* ordered Si0.5Sn0.5 (space group I-4m2, tetragonal), at 6 GPa: rSCAN electronic density of states near the Fermi level (within about 0.2 eV) 0.359 states/eV per atom, average band velocity magnitude at EF 13.19 10⁵ m/s
* Pb6Se3TeS2 (space group P2): r2SCAN meta-GGA atomic volume 29.7 Å^3/atom
* ordered Cd0.75Zn0.25Se (space group P3m1, trigonal): PET-OMAD-S (machine-learned potential) atomic volume 26.7 Å^3/atom
* Sn2GeSiO8 (space group Pm): DFT (PBEsol) (remark: without LO-TO splitting) highest phonon wavenumber at q = 0 (without LO–TO splitting) 836 cm-1
* ordered Ge0.75Si0.25O2 (space group P2/m, monoclinic), +2% (100) biaxial strain: PW91 me* 0.24 m₀
* InGa3N3Sb (space group Pmm2, orthorhombic), ε_[100] = +1.6%, uniaxial: MACE-MPA-0 (machine-learned potential) atomic volume 16.1 Å^3/atom
* Sn3S2Se (space group Immm, orthorhombic), in the Pb3S2Se lattice: PET-OMat-S (machine-learned potential) (remark: without LO-TO splitting) highest phonon wavenumber at q = 0 (without LO–TO splitting) 160 cm-1
* TiWAl10 (space group P312, trigonal): MACE-MPA-0 (machine-learned potential) (remark: without LO-TO splitting) highest phonon wavenumber at q = 0 (without LO–TO splitting) 339 cm-1
* Pt2Ge3 (space group Pnma, orthorhombic): r2SCAN meta-GGA atomic volume 17.6 Å^3/atom
* W2NbMoGe2Si6 (space group Pm), -2% biaxial strain in the (001) plane: DFT (PBE) electronic density of states near the Fermi level (within about 0.4 eV) 0.232 states/eV per atom
* GeCS4 (space group I-4, tetragonal), in the GeSiS4 lattice: PBE0@PBE calculated minimum direct energy gap 3.807 eV
* Ta6AlSnC4 (space group P-6m2, hexagonal): r2SCAN meta-GGA electronic density of states near the Fermi level (within about 0.4 eV) 0.325 states/eV per atom
* GaAlAsSb (space group Pmm2), -1% biaxial strain in the (001) plane: DFT (PBE) (remark: without LO-TO splitting) highest phonon wavenumber at q = 0 (without LO–TO splitting) 339 cm-1
* Co2AgAl (space group Fm-3m): PET-OMat-S (machine-learned potential) atomic volume 13.0 Å^3/atom
* Ca3ZnO4 (space group Pmm2, orthorhombic): vdW-DF-cx formation energy -2.70 eV per atom
* InGaAlP3 (space group Pmm2, orthorhombic): PET-OMat-S (machine-learned potential) bulk modulus B0 72 GPa
* Ta2NbBiO10 (space group Amm2): PBE0 calculated minimum direct energy gap 3.370 eV
* Ni, shear strain of +2.25% between the [110] and [001] directions: DFT (PBE) mean nearest-neighbour (NN) spacing 2.467 Å, d_min(Ni–first shell) 2.467 Å, longest Ni–X distance (X = first-shell neighbor) 2.506 Å
* 6H-ZnS (space group P63mc), -3% biaxial strain in the (0001) plane: GLLB-SC directionally averaged hole effective mass (harmonic mean) 0.478 m₀ [lab value: unstrained ZnS (phase not stated): hole mass = 0.57 m_e (average weighted mass)]
* zircon-type HfSiO4, shear strain of +2.25% between the [100] and [001] directions: DFT (PBE) calculated E_gap 5.28 eV [lab value: unstrained HfSiO4 (amorphous): band gap = 6.0 eV]
* CoNi (space group P63/mmc, hexagonal): DFT-LDA electronic density of states near the Fermi level (within about 0.2 eV) 1.047 states/eV per atom, average band velocity magnitude at EF 3.161 10⁵ m/s, DOS spin polarization near EF -69.08 %, largest single-site spin moment (m_max) 1.633 μB [lab value: CoNi (alloy, Fm-3m): ordered moment = 1.8 μB (for Co, neutron diffuse scattering)]
* Au3Cu2Ag3 (space group P-4m2), -1.5% biaxial strain in the (001) plane: DFT (PBE) atomic volume 16.3 Å^3/atom
* Sc4In3N7 (space group Cm, monoclinic): DFT (PBEsol) lattice parameter a 10.19 Å, unit-cell parameter b 4.557 Å, c-axis lattice parameter 7.195 Å, density 6.250 g/cm3, mean nearest-neighbour (NN) spacing 2.233 Å, conventional-cell β 97.97 °
* WSe2, sheet: SCAN CBM depth below vacuum 3.62 eV